Simulation summary

monoclinic Bi5Sn2Ga2Zn2Sb (space group C2) | PET-OMat-S (machine-learned potential) | volume 34.9 Å³ per atom
cinnabar-type HgSe | DFT (LDA) | calculated smallest direct gap 0.522 eV; vs experiment: HgSe (F-43m): band gap 0.0 eV (zero-gap material)
tetragonal InZnLa4 (space group P4/mmm) | MS0 | density of states within about 0.2 eV of the Fermi level 1.281 states/eV per atom
tetragonal Mn2BaSb2 (space group I4/mmm) | DFT-PBEsol (remark: not the ground state) | volume 24.7 Å³ per atom
cubic MgSr7Si4 (space group P-43m) | DFT-PBEsol (remark: doubtful: the gap is so narrow that the bands may be inverted) | hole mass (harmonic mean over directions) 0.650 m_e
cubic Sn2Rh (space group Fm-3m) | PET-OMAD-S (machine-learned potential) | lowest optical phonon at the zone centre (negative if imaginary) 143.6 cm⁻¹
trigonal Ga2BP3 (space group P3m1), uniaxially strained by -2.4% along [0001] | PET-OMat-S (machine-learned potential) | energy relative to the unstrained cell 6.610 meV/atom | uniaxial stress, positive in tension -4.976 GPa
trigonal InSiCN (space group P3m1) | AFQMC | cohesive energy 5.117 eV/atom
hexagonal KBrCl2 (space group P63/mmc) | DFT (LDA) | calculated band gap 2.30 eV
rhombohedral Al2O3 (space group R3m) | DFT-PBEsol | volume 9.2 Å³ per atom; vs experiment: Al2O3 (R-3c): volume 8.53 Å³/atom (diffraction)
tetragonal Al2Co3Zn (space group P4/mmm) | PBEsol+DMFT | largest lasting moment of a d shell in the paramagnet 0.133 μB | largest instantaneous moment of a d shell 1.332 μB | mass enhancement of the quasiparticles 1.437
tetragonal Ga2CuTi (space group P4/mmm) | DFT-PBEsol | volume 14.0 Å³ per atom
tetragonal FeLaGe3 (space group I4mm), biaxial ε_∥ = -0.75%, (001) plane | DFT (r2SCAN) | volume 18.6 Å³ per atom; vs experiment: unstrained FeLaGe3 (I4mm): volume 19.01 Å³/atom (295 K, diffraction)
tetragonal ordered AlP0.8As0.2 (space group I-4m2), uniaxially strained by -3.6% along [100] | SCAN | calculated band gap 1.45 eV
tetragonal InAu2CaS4 (space group I-42m) | PET-MAD-S 1.6 (machine-learned potential) | lowest optical phonon at the zone centre (negative if imaginary) -50.13 cm⁻¹
tetragonal ZnBeSe2 (space group P-4m2), uniaxially strained by +1% along [001] | B1WC | calculated smallest direct gap 3.320 eV